Computed values

We ran MACE-MPA-0 (machine-learned potential) on the Mn-Fe-Ni compound MnFeNi in Fmm2, #42 and found that its average volume per atom is 11.4 Å³/atom.
When the titanium tungsten aluminum carbide Ti₂W₂AlC₃ in P3m1, #156 (+1.5% biaxial strain parallel to (0001)) is calculated with PET-OMat-S (machine-learned potential), the average volume per atom is 12.3 Å³/atom.
When Bi₂Sb₄SeTe₈ in Cm, #8 is calculated with PBE+D3(BJ), the average volume per atom is 31.6 Å³/atom.
We ran PBE on the tantalum tungsten silicide TaW₃Si₈ in C2/m, #12 (ε_[100] = +2%, uniaxial) and found that its average volume per atom is 14.1 Å³/atom.
When Sn₂S₃Se in Cm, #8 (-0.75% biaxial strain parallel to (100)) is calculated with PBE+D3(BJ), the average volume per atom is 23.2 Å³/atom.
We ran PET-OMat-S (machine-learned potential) on the Ni-Zn compound NiZn₄ in I4/mmm, #139 and found that its average volume per atom is 16.9 Å³/atom.
When the zirconium titanium oxide ZrTi₃O₈ in C222, #21 is calculated with GFN1-xTB (tight binding), the average volume per atom is 10.8 Å³/atom.
We ran PET-MAD-S 1.6 (machine-learned potential) on Cd₄Mg₂S₃Se₃ in P3m1, #156 (P = 8 GPa) and found that its average volume per atom is 23.3 Å³/atom.
When the tin tungsten oxide SnWO₅ in I4mm, #107 (P = 9 GPa) is calculated with BLYP, the average volume per atom is 18.0 Å³/atom.
Experimentally, TaN (P-6m2) has a volume of 10.78 Å³/atom (diffraction). When theta-TaN is calculated with r2SCAN, the average volume per atom is 10.8 Å³/atom.
When Ti₈CN₃ in C222, #21 (+1.2% biaxial strain parallel to (001)) is calculated with r2SCAN, the average volume per atom is 13.0 Å³/atom.
We ran PET-OMat-S (machine-learned potential) on Re3Co5 in Pmm2 (-1.2% biaxial strain in the (010) plane) and found that its average volume per atom is 12.3 Å³/atom.
Experimentally, TiAg (P4/mmm) has a volume of 17.17 Å³/atom (diffraction). We ran LDA on the Ti-Ag compound TiAg in Pm3̄m, #221 and found that its average volume per atom is 16.4 Å³/atom.
Experimentally, MoO2 (P21/c) has a volume of 10.96 Å³/atom (diffraction). We ran rev-vdW-DF2 on MoO2 in I41/amd and found that its average volume per atom is 12.9 Å³/atom.
When the barium strontium niobium oxide BaSr₂Nb₃O₉ in P3̄m1, #164 is calculated with SevenNet-0 (machine-learned potential), the average volume per atom is 13.9 Å³/atom.
In the lab, SiC (51-layer polytype, R3m) shows a volume of 10.34 Å³/atom (diffraction). When 4H-SiC in P6₃mc, #186 (relaxed from P63mc) is calculated with Tersoff (force field), the average volume per atom is 10.4 Å³/atom.